First-principles data

According to r2SCAN+rVV10, VTe2 [R3m] has an E_f of -0.4 eV/atom. According to r2SCAN meta-GGA, Nb2CuTe4 [C2/m] has a cell volume per atom of 24 A^3/atom. According to r2SCAN meta-GGA, FeLiNa3H6 [R-3m] has an average Na Bader charge of 0.82 e, an average Li Bader charge of 0.87 e, an average Fe Bader charge of 0.37 e and an average H Bader charge of -0.62 e. At the r2SCAN+rVV10 level, NiU2Sb4 [P-4m2] shows a cell volume per atom of 25 A^3/atom. According to r2SCAN meta-GGA, In2RuLi [Fm-3m] has a cell volume per atom of 17 A^3/atom. When it is measured, the volume is 16.69 Å³/atom (diffraction). At the r2SCAN meta-GGA level, Bi2NdLi3 [P-3m1] shows a wavelength of the dip in R(λ) of 540 nm and a reflectance at the local minimum of the reflection spectrum of 39 %. According to r2SCAN meta-GGA, Fe3MgB2 [P6_422] has a site-resolved magnetic moment (Mg) of -0.07 Bohr magnetons and a site-resolved magnetic moment (B) of -0.10 Bohr magnetons. According to r2SCAN with spin–orbit coupling, C11H14AuCl4NOS [P-1] has a spin-splitting energy ΔE (VB) of 0.00 meV, a valence-band linear Rashba/Dresselhaus spin-splitting coefficient of 0.00 eV Å, a magnitude of the conduction-band spin splitting of 0.00 meV and a spin-splitting parameter α of the conduction band of 0.00 eV Å. At the r2SCAN meta-GGA level, BaNbO16I5 [Cc] shows an EFG Vzz (Ba) of -8.70 ×10²¹ V/m², an asymmetry parameter of the electric field gradient at Ba of 0.99, an absolute value of eQV_zz/h at the barium nucleus of 49.7 MHz, a highest ν_NQR(Ba) of 28.6 MHz, an EFG Vzz (Nb) of -1.30 ×10²¹ V/m² and an asymmetry parameter of the electric field gradient at Nb of 0.83. According to r2SCAN with spin–orbit coupling, zeolite SSZ-24 (SiO2) has a spin-splitting energy ΔE (VB) of 0.00 meV, a valence-band linear Rashba/Dresselhaus spin-splitting coefficient of 0.00 eV Å, a magnitude of the conduction-band spin splitting of 0.00 meV and a spin-splitting parameter α of the conduction band of 0.00 eV Å. According to r2SCAN+rVV10, the 121Sb Mössbauer spectrum of Sb2S3 [C2/m] has an average isomer shift relative to InSb of -5.51 mm/s. According to r2SCAN meta-GGA, Pt3SrGe [I4mm] has a Pt 5d electron count per atom (filled states) of 9.1, a centroid of the occupied Pt 5d PDOS (EF = 0) of -3.40 eV, a Ge 4s electron count per atom (filled states) of 1.5, a centroid of the occupied Ge 4s PDOS (EF = 0) of -9.78 eV, a Ge 4p electron count per atom (filled states) of 2.9 and a centroid of the occupied Ge 4p PDOS (EF = 0) of -4.43 eV. At the r2SCAN meta-GGA level, NiMg14Y [Amm2] shows a plasma frequency of 4.10 eV, a √⟨v_F²⟩ of 5.86 ×10⁵ m/s, a product of resistivity and mean free path of 18.6 ×10⁻¹⁶ Ω m², a ħω_p,min of 3.14 eV, a maximum plasma frequency of 4.62 eV and a product of resistivity and electron mean free path along the most favourable axis of 15.1 ×10⁻¹⁶ Ω m². According to r2SCAN shifted to the HSE06 gap with spin–orbit coupling, Pb2PdNiSc2Li2 [P-4m2] has a computed absorption onset energy minus bandgap of 0.49 eV, a photon energy hν at the 10 per micron onset of direct absorption of 1.01 eV, an α at 589 nm (direct transitions only) of 52 per μm and an ideal PCE at 0.5 μm absorber thickness (direct transitions only) of 4.8 %. According to r2SCAN meta-GGA, IrCu2Sr3O9 [P-3m1] has a total magnetic moment per atom of 0.0 μ_B/atom. At the r2SCAN meta-GGA level, CuAgZn [Imm2] shows a Fermi-level density of states of 0.25 per eV per atom.